Simulation summary

hybrid DFT (HSE06) predicts that RhSn10Ge4SbO32 [Cm] has a volume of 11.2 Å³ per atom.

DFT (r2SCAN) gives CsCuZrS3 [Cmcm] a volume of 24.1 Å³ per atom.

DFT (r2SCAN) predicts that ThPdSn [F-43m] has a volume of 26.0 Å³ per atom.

Experimentally, KGaAs2O7 (P-1) has a volume of 13.77 Å³/atom (293 K, diffraction). DFT (r2SCAN) predicts that KGaAs2O7 [P-1] has a volume of 13.9 Å³ per atom.

When WIr3 (P63/mmc) is measured, the volume is 14.35 Å³/atom (diffraction). DFT (r2SCAN) gives D019 WIr3 a volume of 14.4 Å³ per atom.

DFT (r2SCAN) gives MgHfPd2Cd [C2/m] a volume of 17.8 Å³ per atom.

DFT (r2SCAN) predicts that Y2Ni2I [P63/mmc] has a volume of 23.2 Å³ per atom.

In experiments on MnCr2S4 (Fd-3m), the volume is 18.45 Å³/atom (diffraction). DFT (r2SCAN) gives thiospinel MnCr2S4 a volume of 18.4 Å³ per atom.

DFT (r2SCAN) predicts that SrCdB8O14 [Pm] has a volume of 8.2 Å³ per atom.

r2SCAN+U gives MgCoO3 [P-1] a volume of 9.4 Å³ per atom.

DFT (r2SCAN) predicts that CsBaBi2Nb3O12 [R32] has a volume of 18.3 Å³ per atom.

r2SCAN+rVV10 predicts that Sr12Ca4BiAs3Te10 [Pm] has a volume of 35.5 Å³ per atom.

r2SCAN+rVV10 predicts that K2Au2TiTe4 [P42/mcm] has a volume of 31.1 Å³ per atom.

r2SCAN+rVV10 predicts that Ra3SnO [Pm-3m] has a volume of 35.4 Å³ per atom.

hybrid DFT (HSE06) gives CaScGaO4 [Pnma] a volume of 12.7 Å³ per atom.

r2SCAN+rVV10 predicts that Ge2BrF3 [P212121] has a volume of 19.5 Å³ per atom.